Simulation summary

Calculations on Hf3Mo3C2N4 (#156) (+0.75% (11-20) biaxial strain) with DFT (LDA) yield an atomic volume of 10.9 Å^3/atom. With DFT-r2SCAN, we obtain for Sc3Al2InN6 (#25) an atomic volume of 10.7 Å^3/atom. Calculations on α-NaAlO2 (R-3m) with revPBE (remark: doubtful) yield a hole effective mass (harmonic mean over directions) of 2.329 m_0. With PET-MAD-S 1.6 (machine-learned potential), we obtain for cubic TiS2 (Fd-3m) a polycrystalline longitudinal elastic wave velocity vl of 5.519 km s⁻¹, a speed of sound (shear waves, polycrystal) of 3.241 km s⁻¹ and an elastic Debye temperature θD of 396.7 K. Experiment gives TiS2 (P-3m1) a Debye temperature of 234 K (calorimetric, from T^3 term, counting one atom per mole, low-temperature heat capacity). With MACE-MPA-0 (machine-learned potential), we obtain for Nb2W5 (#12) (-0.5% (010) biaxial strain) an E_strain of 1.256 meV per atom and a mean biaxial stress (tension positive) of -2.449 GPa. Calculations on Cu2InGaO4 (P-3m1) with DFT-PBE yield an atomic volume of 12.7 Å^3/atom. With DFT-PBEsol, we obtain for Mn3Ge (#221) an atomic volume of 11.6 Å^3/atom. With DFT-PBEsol, we obtain for GeSi2O6 (#21) ([001] axis strained uniaxially by +1.5%) an E_strain of 0.685 meV per atom and a uniaxial stress (tension positive) of 1.045 GPa. With DFT-PBE, we obtain for CdZn4Se5 (#160) (remark: doubtful: it includes the strain energy of another functional's geometry) a formation energy of -0.66 eV atom⁻¹. Calculations on Ag3AsSe3 (#161) with DFT-r2SCAN yield a formation energy of -0.14 eV atom⁻¹. In the lab, Ag3AsSe3 (R3c) shows a formation enthalpy of -101.8 kJ/mol (powder, 298 K, EMF with solid electrolyte). Calculations on AlBiO3 (#148) with DFT-HSE06 yield a computed direct band gap of 4.379 eV. Calculations on 8H-SiC (#186) (+1.5% (0001) biaxial strain) with GFN1-xTB (tight binding) yield a computed direct band gap of 2.841 eV. Experimentally, unstrained SiC (cubic, F-43m) has a smallest direct gap of 6.0 eV (300 K). With GW (G0W0@PBE), we obtain for YGaInN3 (#156) (at the lattice parameters of YScInN3) a computed energy band gap of 1.43 eV. With revPBE+D3(BJ), we obtain for Al3As2Sb (#156) an atomic volume of 24.1 Å^3/atom. Calculations on Pb2NbSnO6 (P4mm) with MACE-MPA-0 (machine-learned potential) (remark: doubtful: it relaxed to a cell whose proportions differ from the given one's by over 8%) yield an atomic volume of 15.6 Å^3/atom. Calculations on Bi2PbSnO6 (#123) with SevenNet-l3i5 (machine-learned potential) (remark: without LO-TO splitting) yield an ω_max(Γ) of 610 1/cm. Calculations on CdMn2O3 (#12) (ferromagnetic) with DFT-PBEsol yield a computed energy band gap of 0.00 eV. Calculations on AgWO3 (Pm-3m) with DFT-PBE yield a D(E) averaged from about 0.2 eV below to about 0.2 eV above EF of 0.226 states/eV per atom. Calculations on LiPbN (#131) (6 GPa) with RPBE yield a D(E) averaged from about 0.2 eV below to about 0.2 eV above EF of 0.236 states/eV per atom. Calculations on La2MnFeO6 (#148) ([0001] axis strained uniaxially by +1%) with DFT-PBEsol (remark: not the ground state) yield a net magnetic moment μ of 0.10 μ_B/atom. Calculations on Ti3Cr2N5 (#12) with rVV10 yield a net magnetic moment μ of 0.39 μ_B/atom. Calculations on Sn4C3Ge (#115) with PBE+D3(BJ) yield a D(E) averaged from about 0.2 eV below to about 0.2 eV above EF of 0.128 states/eV per atom. Calculations on ZrSiC2 (#156) with DFT (LDA) (remark: doubtful: it includes the strain energy of another functional's geometry) yield a formation energy of -0.03 eV atom⁻¹. With DFT-HSE06, we obtain for a 2D sheet of H2FeO2 (-0.5% equibiaxial in-plane strain) a computed energy band gap of 1.42 eV. With DFT-PBE, we obtain for YAuO2 (#194) (+3% (0001) biaxial strain) a strain along the (0001) plane normal of -1.933 %. With DFT (LDA), we obtain for MoReSe4 (P-6m2) (at 6 GPa) a D(E) averaged from about 0.2 eV below to about 0.2 eV above EF of 0.497 states/eV per atom. With DFT-PBE, we obtain for KFeSe2 (#15) (remark: not the ground state) a net magnetic moment μ of 0.73 μ_B/atom. With SevenNet-l3i5 (machine-learned potential), we obtain for alpha-cristobalite SiO2 (#92) an atomic volume of 15.4 Å^3/atom. As measured, SiO2 (P41212) has a volume of 14.27 Å³/atom (diffraction). Calculations on AuAg3 (R-3m) with SCAN yield a D(E) averaged from about 0.2 eV below to about 0.2 eV above EF of 0.258 states/eV per atom and an average Fermi velocity of 13.47 10⁵ m/s. With DFT-PBEsol, we obtain for cubic SrZrO3 an electron effective mass of 0.48 m_0. Calculations on ScHfCu2 (#123) ([100] axis strained uniaxially by +1%) with DFT-r2SCAN (remark: without LO-TO splitting) yield an ω_max(Γ) of 221 1/cm. With MACE-MPA-0+D3(BJ) (machine-learned potential), we obtain for zinc-blende MgSe (F-43m) an atomic volume of 26.1 Å^3/atom.